DFT results

Compound, Symmetry, Case, experiment, Theory, Remark, Result
CoGe4, No. 152, -, -, WC, -, density of states N(E) averaged over approximately E_F ± 0.4 eV 0.263 states/eV per atom
B4Mg, No. 62, -, -, SCAN+rVV10, -, hole conductivity effective mass (directional harmonic mean) 0.262 m_e
BN6Sc4Y, No. 10, -, -, PBEsol, doubtful: the gap is so narrow that the bands may be crossed or inverted, calculated E_g^dir 0.106 eV
In2Al3As4Sb, Imm2, -, -, PBEsol, -, compression modulus 61 GPa
Be2Cd3Se4Te, No. 160, -, -, PBEsol, without LO-TO splitting, highest Γ-point phonon frequency 524 1/cm
Zr5N4, I4/m, -, -, PBEsol, -, density of states N(E) averaged over approximately E_F ± 0.2 eV 0.442 states/eV per atom
ordered Sn0.5Ge0.4375Si0.0625, No. 156, +1.5% (11-20) biaxial strain, -, PET-OMat-S (machine-learned potential), -, volume 30.5 Å^3/atom
MgO3Si, No. 14, +2% (100) biaxial strain, -, optB86b-vdW, -, hole conductivity effective mass (directional harmonic mean) 5.697 m_e
AuC2Pd5, No. 5, -, -, r2SCAN, -, E_f 0.24 eV per atom
C7H6Bi2, P21, -, -, HSE06+D3, -, calculated VBM–CBM gap 1.79 eV
LiPtVZn, No. 216, -, -, HSE12s, -, calculated VBM–CBM gap 0.70 eV
CCl3F3Si, C2/m, at 1 GPa, CCl3F3Si (C2/m) at ambient pressure: volume = 21.24 Å³/atom (diffraction), HSE06+D3, -, volume 19.8 Å^3/atom